DFT results

InGaAlAs3(010) surface [Imm2, No. 44], film 8.2 angstroms in thickness by PBE+rVV10L (remark: doubtful: it includes the strain energy of another functional's geometry) -> specific surface energy 0.69 J m⁻²
L21 TiFe2Sn(110) surface, film 6.3 angstroms in thickness by PBEsol -> workfunction 4.51 eV
CoNiSi4 [R-3m, No. 166] by rev-vdW-DF2 -> electronic DOS in a window of about ±0.4 eV centered on the Fermi energy 0.193 states/eV per atom
tetragonal WSi2(001) surface [I4/mmm, No. 139], film 7.9 angstroms in thickness by PBE -> nearest-neighbor distance averaged over all atoms 2.564 angstrom, geometric slab thickness excluding atomic radii 6.403 angstrom, smallest interatomic separation 2.564 angstrom
InSe [R3m, No. 160], nanosheet, thickness 1 layer by PBE+D3(BJ) -> direction-averaged hole mass mh (harmonic mean) 3.778 m_e
Ag3In2BiO6 [C2/m, No. 12] by SevenNet-0 (machine-learned potential) -> Debye temperature ΘD from the average sound velocity 219.7 K
CsCl-type RuAl(110) surface, film 12.5 angstroms in thickness by revPBE -> workfunction 4.61 eV
MgCuAs(001) surface [P4/nmm, No. 129], film 12.5 angstroms in thickness by PBEsol -> specific surface energy 0.66 J m⁻²
MoP(10-10) surface [P63/mmc, No. 194], film 5.5 angstroms in thickness by revPBE -> workfunction 4.85 eV
diamond cubic Si by PBEsol -> atomic volume 20.1 A^3/atom [experiment: volume 20.02 Å³/atom (diffraction)]
VNbS4 [Pm, No. 6], nanosheet, thickness 1 layer by PBE+D3(BJ) -> E_form -0.96 eV per atom
SrI2(001) surface [Pnma, No. 62], film 17.0 angstroms in thickness by PBE -> nearest-neighbor distance averaged over all atoms 3.256 angstrom, geometric slab thickness excluding atomic radii 15.77 angstrom, smallest interatomic separation 3.077 angstrom
Ca2SnGe [Amm2] by SevenNet-0 (machine-learned potential) -> E_form -0.66 eV per atom
ordered Mg0.2Zn0.8Se [Cm, No. 8] by PBEsol -> atomic volume 23.0 A^3/atom
CoCuAl2 [P4/mmm] by PET-OMat-S (machine-learned potential) -> G_Hill 66.28 GPa, Young's modulus (Voigt–Reuss–Hill average) 171.8 GPa, C11 192.6 GPa, C12 115.9 GPa, C13 120.9 GPa, C33 164.1 GPa
sinoite (Si2N2O), (010) surface plane, film 11.0 angstroms in thickness by HSE06@PBE -> computed lowest direct band-gap energy E_dir 4.763 eV